Calculated properties

hexagonal Na3Sb | QSGW | calculated min. direct gap 1.653 eV [lab value: band gap 1.1 eV (hexagonal, Na3As type, n-type)]
gallium aluminum nitride GaAlN2 in #31, -4.5% biaxial strain in (001), no Poisson relaxation | LDA | calculated min. direct gap 3.499 eV
sodium barium antimonide Na4BaSb2 in #166 | HSE06 | calculated min. direct gap 1.372 eV
tin germanide SnGe7 in #115 | HSE12 | calculated min. direct gap 0.539 eV [lab value: SnGe7 (alloy, Fd-3m): band gap 0.49 eV (film, 4 K, photoluminescence peak)]
Al2PAs in P-4m2, -1% biaxial strain in the (110) plane | HSE06 | calculated min. direct gap 2.062 eV
In2O3 in C2/m, +3% uniaxial strain along [100] | PBE0 | calculated min. direct gap 2.977 eV | strain energy per atom -0.918 meV/atom | axial stress under uniaxial loading (tensile positive) -0.534 GPa [lab value: unstrained In2O3 (bixbyite, Ia-3): optical gap 3.71 eV]
AlBP2 in #156, at p = 10 GPa | HSE06 | calculated min. direct gap 2.370 eV
potassium strontium tin sulfide K2SrSnS4 in #121, (001) plane strained biaxially by -3% | HSE06 | calculated min. direct gap 3.505 eV
C3IN in P21/m, at 3 GPa | HSE06+D3 | calculated min. direct gap 3.877 eV
Cu2ZrCl6 in R3 | r2SCAN+rVV10 | calculated min. direct gap 1.937 eV
TiSn3S3Se5 in #156, uniaxial strain ∥ [1-100]: +0.8% | HSE06+D3(BJ) (remark: doubtful: the cells may differ in a second way, such as a distortion that only some of them made, so their differences needn't come from the stated change) | calculated min. direct gap 1.091 eV
layered hexagonal MgMoN2, shear strain of +4.5% between the [0001] and [11-20] directions | PBE0-1/3 | calculated min. direct gap 3.471 eV
Sc2BiSbSe4Te2 in #8 | r2SCAN | calculated min. direct gap 1.159 eV
2H-ScCuO2 in P63/mmc, at 5 GPa | HSEsol | calculated min. direct gap 3.683 eV [lab value: ScCuO2 (3-layer polytype, R-3m) at ambient pressure: optical gap 3.88 eV (powder, UV-vis absorption spectra)]
Mg2SiO4 in Cmc21, at 15 GPa | HSE06 | calculated min. direct gap 7.581 eV [lab value: Mg2SiO4 (forsterite, Pnma) at ambient pressure: band gap 8.7 eV (300 K, normal-incidence specular reflectance)]
TiSiC2 in #115, uniaxial strain ∥ [001]: -1% | GW (G0W0@PBEsol) | calculated min. direct gap 0.829 eV